| crystal | space group | case | observed | method | remark | result |
|---|---|---|---|---|---|---|
| As2 O1 S2 | C2/m | - | - | HSE06+D3 | doubtful | hole effective mass (harmonic mean over directions) 1.005 m_e |
| Al2 As3 Ga2 P1 | P3m1 | +1% uniaxial strain along [0001] | - | SCAN | - | conduction-band effective mass 0.32 m_e |
| ZnGa2SnO6 | R3 | - | - | r2SCAN | - | cell volume per atom 10.5 Å³/atom |
| As1 F6 Ir1 | R-3 | - | - | mBEEF | - | cell volume per atom 13.5 Å³/atom |
| Pd1 Pt1 Si2 | P4mm | +1% uniaxial strain along [100] | - | revTPSS | - | computed VBM–CBM gap 0.00 eV |
| Ag3 Al2 Sr1 | P6/mmm | +1.5% uniaxial strain along [0001] | - | r²SCAN+rVV10 | - | density of states within about 0.2 eV of the Fermi energy 0.438 states/eV per atom; ΔE vs. the undeformed cell 1.367 meV atom⁻¹; uniaxial stress (tension positive) 1.458 GPa |
| Ge1 Li1 Zr1 | I4/mmm | - | - | r2SCAN | - | ρ 5.306 g cm⁻³; average nearest-neighbor distance ⟨d$_{NN}$⟩ 2.740 Å; lattice parameter a 3.826 Å; unit-cell edge length c 14.61 Å; average distance from the Li site to its 12 nearest neighbors 2.883 Å |
| Ge6 Sn1 Te8 | R-3 | +1.5% shear strain between [11-20] and [0001] | - | LDA | - | computed VBM–CBM gap 0.00 eV |
| C2 Gd1 | C2/c | - | - | HSE06 | - | magnetic moment per atom 2.35 Bohr magnetons per atom |
| Hg1 Pb3 S1 Se3 | Pm | - | - | PBEsol | - | formation enthalpy -0.32 eV atom⁻¹ |
| Cd1 Hg1 Se3 Te1 Zn2 | Cc | - | - | GW (G0W0@r²SCAN) | - | computed VBM–CBM gap 1.08 eV |
| Hf1 Te8 V1 Zr2 | C2/m | - | - | r²SCAN+rVV10 | - | ρ 6.687 g cm⁻³; average nearest-neighbor distance ⟨d$_{NN}$⟩ 2.847 Å; lattice parameter a 27.51 Å; length of lattice vector b 3.913 Å; unit-cell edge length c 6.823 Å; angle β between the conventional lattice vectors a and c 104.3 deg |
| LuSi2 | I41/amd | - | - | PBEsol | - | density of states within about 0.2 eV of the Fermi energy 0.350 states/eV per atom |
| Ag1 Al2 Au6 | Fmmm | - | - | PET-OMat-S (machine-learned potential) | without LO-TO splitting | highest-frequency Γ mode without LO–TO splitting 240 cm⁻¹ |
| O5 Ta2 | Pnma | - | O5 Ta2 (Pmmm): volume = 12.73 Å³/atom (diffraction) | PBEsol | - | cell volume per atom 13.9 Å³/atom |
| HgBe4SSe4 | R3m | - | - | HSE06 | - | formation enthalpy -0.75 eV atom⁻¹ |